First-principles data

We ran rev-vdW-DF2 on cubic CsRbSbTlCl6 in F-43m, cubic and found that its formation energy is -1.51 eV/atom.
We ran DFT-PBE on Ru2FeSi in Fm-3m and found that its calculated band gap is 0.00 eV.
We ran DFT-PBEsol on orthorhombic ordered W0.5Mo0.5N in Pmm2, orthorhombic (+0.75% uniaxial strain along [010]) and found that its density of states within about 0.2 eV of the Fermi level is 0.514 states/eV per atom, its mean Fermi velocity is 5.455 10⁵ m/s, its energy relative to the unstrained cell is 0.999 meV/atom and its uniaxial stress, positive in tension is 4.570 GPa.
When orthorhombic BaHoMn2O6 in Cmmm, orthorhombic is calculated with PBE+U (remark: 4f levels left out), the calculated gap between filled and empty bands at the mesh's k-points, which can be wider than the band gap (0 if under 0.1 eV) is 0.00 eV.
When Sr2TiMnO6 in P4/mmm is calculated with DFT-PBEsol (remark: not the ground state), the lattice constant a is 3.857 Å, the lattice constant c is 7.654 Å, the density is 5.454 g/cm³, the mean distance to the nearest neighbour is 2.062 Å, the shortest distance from O to its first shell of neighbours is 1.870 Å and the longest distance from O to its first shell of neighbours is 1.957 Å.
When T′-phase Pr2CuO4 (-0.5% biaxial strain in the (001) plane) is calculated with DFT-PBE, the volume is 13.3 Å³/atom. In the lab, unstrained Pr2CuO4 (I4/mmm) shows a volume of 13.69 Å³/atom (diffraction).
When tetragonal TaRuCoAl in P4mm, tetragonal is calculated with DFT (LDA), the volume is 13.3 Å³/atom.
When GeSc2Se2Te2 in I-4m2 (+1% biaxial strain in the (001) plane) is calculated with mBJ, the hole mass (harmonic mean over directions) is 0.251 m_e.